Simulation summary

La4PdO7 (C2/m) by DFT-PBE => mean atomic volume 15.7 A^3/atom [measured: volume 15.51 Å³/atom (diffraction)]
CuSbF7 (Imma) by DFT (r2SCAN) => mean atomic volume 15.7 A^3/atom
LiBa2TiN3 (P4/nmm) by DFT (r2SCAN) => mean atomic volume 16.5 A^3/atom
Tl3Ag5Se4 (Pm) by DFT-PBE => mean atomic volume 25.8 A^3/atom
AgBeF5 (P4/n) by DFT (r2SCAN) => mean atomic volume 11.8 A^3/atom
MgTi2TaN5 (Cm) by DFT (r2SCAN) => mean atomic volume 10.9 A^3/atom
Cs2V2HF5 (P4/mmm) by r2SCAN+U => mean atomic volume 15.4 A^3/atom
H5P3O10 (P1) by DFT (r2SCAN) => mean atomic volume 10.3 A^3/atom